DFT results

Crystal; Symmetry; Functional; Modulus of rigidity [GPa]; Young's modulus [GPa]; experimental value
Zr2HfN4; R-3m, No. 166; r2SCAN meta-GGA; 78; 210; -
ordered Cd0.25Zn0.75Sb2; P2_1, No. 4; r2SCAN+rVV10; 22; 57; -
ScZr3MoTc7; Cm; r2SCAN meta-GGA; 37; 105; -
NiFeSi2; P2_1, No. 4; r2SCAN meta-GGA; 127; 315; -
ReTaB; Pmma, No. 51; r2SCAN meta-GGA; 202; 504; -
Tb3HfS6; P21/m; r2SCAN+rVV10; 46; 120; -
AlCd2KTe4; Pmn2_1, No. 31; r2SCAN meta-GGA; 8; 21; -
Ni3CuO4; I4/mcm, No. 140; r2SCAN+U; 91; 237; -
Th3P4; I-43d; r2SCAN meta-GGA; 60; 153; -
W2ScB6; R-3m, No. 166; r2SCAN meta-GGA; 245; 569; -
Sc4Ag3NaS8; R-3m, No. 166; r2SCAN meta-GGA; 30; 81; -
Pt2NiO6; C2/c, No. 15; r2SCAN+U; 57; 144; -
Cu3Mg2TaO6; C2/m; r2SCAN meta-GGA; 53; 140; -
α-TeO2; P41212; r2SCAN meta-GGA; 20; 52; shear modulus = 20.4 GPa (paratellurite, 298 K, isotropic average), Young's modulus = 45 GPa
Be4KAs3; P4/mmm, No. 123; r2SCAN meta-GGA; 33; 81; -
Mg11ZnN2O20H14F8; P1, No. 1; r2SCAN+rVV10; 26; 66; -
Zn2Ni4CoSi8; I4/m, No. 87; r2SCAN meta-GGA; 55; 149; -
Ti3AlN4; Pm-3m, No. 221; r2SCAN meta-GGA; 200; 487; -
beta-Mg3Sb2; -; r2SCAN meta-GGA; 22; 55; Mg3Sb2 (P-3m1): shear modulus = 15.7 GPa (resonant ultrasound spectroscopy), Young's modulus = 41 GPa (approximate value)
Be3CuBS5; C222_1, No. 20; r2SCAN meta-GGA; 70; 172; -
CoNi2Sb3; R-3c; DFT-LDA; 68; 176; -
chalcopyrite BeGeN2; -; r2SCAN meta-GGA; 155; 373; -
BiRb2SbF8; P2_1, No. 4; r2SCAN meta-GGA; 15; 39; -
Aurivillius-phase W2Bi2O9; Pbcn, No. 60; r2SCAN meta-GGA; 52; 125; -